## Li3TaO4 in I-43m
HSE06 results
volume: 9.3 Å³ per atom
experiment: Li3TaO4 (C2/c): volume 9.43 Å³/atom (293 K, diffraction)

## HfNb2N in P4/nmm
PBEsol results
lowest optical phonon at the zone centre (negative if imaginary): 71.15 cm⁻¹

## Ni3Ag5 in Cmmm, spin-polarized, FM
r2SCAN results
density of states within about 0.4 eV of the Fermi level: 0.941 states/eV per atom
largest spin moment on one atom: 0.469 μB

## Al4NPAs2 in P-4m2
r2SCAN results
elastic Debye temperature: 505.2 K

## Cs2PoI6 in Fm-3m
r2SCAN+D3(BJ) results
theoretical smallest direct gap: 2.072 eV

## Zr2CrAg in P4/mmm, (001)-plane biaxial strain: +2%, cell clamped out of plane
vdW-DF3-opt2 results
density of states within about 0.2 eV of the Fermi level: 1.082 states/eV per atom
mean Fermi velocity: 2.875 10⁵ m/s

## AgRu in R-3m
LDA results
remark: doubtful: it includes the strain energy of another functional's geometry
formation energy: 0.56 eV per atom

## SrCaMg4O6 in C2/m, +1% (001) biaxial strain
HSE06 results
lattice constant a: 5.316 Å
lattice constant b: 10.60 Å
lattice constant c: 5.235 Å
density: 3.706 g/cm³
mean distance to the nearest neighbour: 2.112 Å
shortest distance from Ca to its first shell of neighbours: 2.618 Å

## Cd2SnO4 in C2/m
MACE-MPA-0 (machine-learned potential) results
lowest optical phonon at the zone centre (negative if imaginary): 68.50 cm⁻¹

## ordered Zr1.5Ti1.5Ir in R32
HSE06 results
volume: 17.7 Å³ per atom

## ZnMg4SeTe4 in Imm2
r2SCAN results
hole mass (harmonic mean over directions): 0.491 m_e

## BaCr2O5 in Pmmn
r2SCAN+rVV10 results
volume: 13.7 Å³ per atom